First-principles data

PBEsol predicts that GaAl2N2As (space group P3m1) has an average volume per atom of 13.9 A^3/atom. TM predicts that V2CrB6 (space group P6/mmm, #191) has an average volume per atom of 7.7 A^3/atom. When SrZrO3 (Pnma) is measured, the volume is 13.79 Å³/atom (diffraction). r2SCAN+rVV10 predicts that SrZrO3 (space group R-3) has an average volume per atom of 14.9 A^3/atom. MACE-MPA-0 (machine-learned potential) predicts that LaPtAlO6 (space group P312, #149) has an average volume per atom of 13.2 A^3/atom. r2SCAN predicts that Sn6Ge5Si (space group P3m1) (-1.6% biaxial strain in the (0001) plane) has an average volume per atom of 27.9 A^3/atom. PBEsol gives BaVAsO6 (space group P312) an average volume per atom of 13.8 A^3/atom. r2SCAN+D3(BJ) gives AsSe2 (space group R-3m, #166) an average volume per atom of 23.2 A^3/atom. Experimentally, Mo (Im-3m) has a volume of 15.59 Å³/atom (diffraction). SCAN+rVV10 gives omega-molybdenum an average volume per atom of 15.8 A^3/atom. LAK predicts that B7N2P5 (space group I-4m2, #119) has an average volume per atom of 10.1 A^3/atom. HSE06 predicts that Ti3V3Ir2 (space group R32, #155) has an average volume per atom of 14.3 A^3/atom. PBEsol predicts that ordered PbZnS1.5Te0.5 (space group Amm2, #38) has an average volume per atom of 26.9 A^3/atom. PBEsol gives HfTi2VO8 (space group C222) (-0.8% biaxial strain in the (100) plane) an average volume per atom of 11.7 A^3/atom. HSE06 predicts that TiNbMo5 (space group Fmm2, #42) has an average volume per atom of 15.8 A^3/atom. PBEsol gives Ta11W (space group Cmmm, #65) an average volume per atom of 17.5 A^3/atom. r2SCAN predicts that TiWNiAl5 (space group P2, #3) has an average volume per atom of 14.5 A^3/atom. B1WC predicts that Rb3CrH6 (space group Fm-3m) has an average volume per atom of 16.6 A^3/atom. SOGGA predicts that Ta2MnNi (space group P4/mmm, #123) has an average volume per atom of 13.9 A^3/atom. LDA gives TiMnTe8 (space group P422) an average volume per atom of 27.9 A^3/atom. HSE06 gives BaRhPb3 (space group I4mm, #107) an average volume per atom of 28.9 A^3/atom. PET-OMAD-S (machine-learned potential) gives Ru3Ir (space group P3m1) (-2.4% biaxial strain in the (0001) plane) an average volume per atom of 13.0 A^3/atom. PBEsol predicts that anti-CdI2-type dititanium monoxide (-3% uniaxial strain along [1-100]) has an average volume per atom of 11.7 A^3/atom. HSE06+D3(BJ) gives C6H16Al2Cl4N2 (space group P-1, #2) (at 0.5 GPa) an average volume per atom of 10.7 A^3/atom. r2SCAN predicts that Ba2Pd4Zn3Ga (space group P-4m2, #115) has an average volume per atom of 21.1 A^3/atom. r2SCAN+rVV10 predicts that CrSiS3 (space group R-3, #148) (remark: not the ground state) has an average volume per atom of 18.9 A^3/atom.